Simulation summary

Formula, Symmetry, System, Method, Result, experiment
CdTiO3, Pnma, +0.8% uniaxial strain along [001], DFT-HSE06, calculated Eg (direct) 3.685 eV; median energy of optical excitations 6.899 eV, "unstrained CdTiO3 (Pnma): band gap = 2.8 eV (powder, diffuse reflectance)"
rhombohedral YLaO3, "R-3, no. 148", +0.75% isotropic strain within the (11-20) plane, DFT-r2SCAN, calculated Eg (direct) 4.872 eV, -
rhombohedral LaCsSeTe, "R3m, no. 160", -, WC, calculated Eg (direct) 2.093 eV, -
monoclinic BiCaS2Br, "C2/m, no. 12", -, DFT-HSE06, calculated Eg (direct) 2.936 eV, -
Sb2S3, -, "freestanding sheet, with the lattice vectors of Sb2Se3", HSE06@PBE, calculated Eg (direct) 1.694 eV, -
BaPbAg2Te2F2, P4mm, -, CAM-B3LYP, calculated Eg (direct) 4.247 eV, -
monoclinic Nb4SrBaO12, "P2/m, no. 10", -1.2% isotropic strain within the (100) plane, DSH, calculated Eg (direct) 5.597 eV, "unstrained Ba0.5Sr0.5Nb2O6 (alloy, P4bm): smallest direct gap = 4.4 eV (photoelectrolysis quantum efficiency)"
rhombohedral Al5P2As2Sb, "R3m, no. 160", with the lattice vectors of Ga5P2As2Sb, DFT-PBEsol, calculated Eg (direct) 0.706 eV, -
triclinic C6H2B2Cl2O4, "P-1, no. 2", 1 GPa, rVV10, calculated Eg (direct) 3.409 eV, -
monoclinic Zn3CdSSe3, "Cm, no. 8", -, DFT-HSE06, calculated Eg (direct) 2.197 eV, -
Sc2O3, Pbca, -, DFT-PBEsol, calculated Eg (direct) 3.975 eV, "Sc2O3 (cubic, Ia-3): band gap = 6.0 eV"
rhombohedral PbCaLi2Cl6, "R3, no. 146", +3% [0001] uniaxial strain, WC, calculated Eg (direct) 4.258 eV, -
triclinic MgSb4O8, "P-1, no. 2", -, DFT (LDA), calculated Eg (direct) 1.950 eV, -
orthorhombic Nb2BaO6, "Pmma, no. 51", -0.8% isotropic strain within the (010) plane, TPSSh, calculated Eg (direct) 3.385 eV, "unstrained Nb2BaO6 (C2221): band gap = 3.77 eV (powder, diffuse reflectance)"
triclinic C18H22Al2O4Se2, "P-1, no. 2", 1 GPa, HSE06+D3, calculated Eg (direct) 4.779 eV, -
rhombohedral Mg2SrAs2O8, "R-3, no. 148", -, mBJ, calculated Eg (direct) 5.963 eV, -